* rutile SnO$_{2}$, input structure in space group 58, Pnnm: GGA-PBE G$_{Hill}$ 84.17 GPa, Hill-averaged Young's modulus 217.1 GPa, elastic stiffness coefficient c$_{11}$ 209.3 GPa, elastic stiffness coefficient c$_{12}$ 140.6 GPa, elastic stiffness coefficient c$_{13}$ 128.2 GPa, elastic stiffness coefficient c$_{33}$ 377.3 GPa [measured: shear modulus 101.8 GPa (rutile), Young's modulus 262 GPa (single crystal, Voigt-Reuss-Hill average of ultrasonic elastic constants), C11 261.7 GPa (single crystal), C12 177 GPa (single crystal, ultrasonic pulse superposition), C13 155.5 GPa (single crystal), C33 449.6 GPa (single crystal)]
* ZrFe$_{2}$BaO$_{6}$ (space group #123): PET-OMat-S (machine-learned potential) G$_{Hill}$ 54.50 GPa, Hill-averaged Young's modulus 145.5 GPa, elastic stiffness coefficient c$_{11}$ 244.4 GPa, elastic stiffness coefficient c$_{12}$ 123.6 GPa, elastic stiffness coefficient c$_{13}$ 82.13 GPa, elastic stiffness coefficient c$_{33}$ 259.6 GPa
* ordered In$_{0.5}$Al$_{0.5}$Sb (space group #115): PET-OMat-S (machine-learned potential) G$_{Hill}$ 22.41 GPa, Hill-averaged Young's modulus 57.27 GPa, elastic stiffness coefficient c$_{11}$ 77.88 GPa, elastic stiffness coefficient c$_{12}$ 18.83 GPa, elastic stiffness coefficient c$_{13}$ 33.09 GPa, elastic stiffness coefficient c$_{33}$ 61.09 GPa
* Co5Cu (space group P-3m1): MEAM (force field) G$_{Hill}$ 78.58 GPa, Hill-averaged Young's modulus 207.7 GPa, elastic stiffness coefficient c$_{11}$ 316.4 GPa, elastic stiffness coefficient c$_{12}$ 142.6 GPa, elastic stiffness coefficient c$_{13}$ 130.1 GPa, elastic stiffness coefficient c$_{33}$ 309.7 GPa
* Ti$_{2}$Si$_{3}$C$_{5}$ (space group #160): SevenNet-l3i5+D3(BJ) (machine-learned potential) G$_{Hill}$ 48.68 GPa, Hill-averaged Young's modulus 132.8 GPa, elastic stiffness coefficient c$_{11}$ 284.8 GPa, elastic stiffness coefficient c$_{12}$ 111.8 GPa, elastic stiffness coefficient c$_{13}$ 98.99 GPa, elastic stiffness coefficient c$_{33}$ 281.5 GPa
* CsH (space group #221): GGA-PBEsol G$_{Hill}$ 11.69 GPa, Hill-averaged Young's modulus 27.72 GPa, elastic stiffness coefficient c$_{11}$ 44.85 GPa, elastic stiffness coefficient c$_{12}$ -0.39 GPa, elastic stiffness coefficient c$_{44}$ 7.26 GPa
* NaLaTi2O6 (space group P4/mmm): GGA-PBE G$_{Hill}$ 92.39 GPa, Hill-averaged Young's modulus 236.2 GPa, elastic stiffness coefficient c$_{11}$ 317.1 GPa, elastic stiffness coefficient c$_{12}$ 87.46 GPa, elastic stiffness coefficient c$_{13}$ 119.8 GPa
* BaYAu2O5 (space group P4/mmm, no. 123): MACE-MPA-0 (machine-learned potential) G$_{Hill}$ 26.15 GPa, Hill-averaged Young's modulus 71.71 GPa, elastic stiffness coefficient c$_{11}$ 232.1 GPa, elastic stiffness coefficient c$_{12}$ 106.3 GPa, elastic stiffness coefficient c$_{13}$ 67.02 GPa, elastic stiffness coefficient c$_{33}$ 72.60 GPa